DFT results

At the r²SCAN+rVV10 level, lead monoselenide [Cmcm, orthorhombic] shows a mean atomic volume of 28.4 A^3/atom. Experimentally, PbSe (Fm-3m) has a volume of 28.71 Å³/atom (diffraction).

At the r²SCAN+rVV10 level, Ca5Zr3F22 [P21212] shows a bulk modulus of 96 GPa.

At the DFT (r2SCAN) level, the (103) surface of LaAu4In2 [I4/mmm] shows a work function φ of 3.84 eV.

According to DFT (r2SCAN), bismuth copper oxytelluride [P4/nmm, tetragonal] has a heat of formation of -0.60 eV per atom.

At the DFT (r2SCAN) level, Rh2YGe2 [I4/mmm, tetragonal] shows an E_surf for the lowest-energy termination of the most easily formed face of 1.21 J m⁻² and a work function of the most stable termination of the lowest-energy surface of 4.52 eV.

According to r²SCAN0, Mg15CuSi8O32 [C2/m, monoclinic] has a mean atomic volume of 9.2 A^3/atom.

According to r²SCAN+rVV10, ZnHo2Sb4 [P-4m2, tetragonal] has a mean atomic volume of 25.6 A^3/atom.

At the DFT (r2SCAN) level, Zr2Se [P6_3/mmc, hexagonal] shows a bulk modulus of 112 GPa.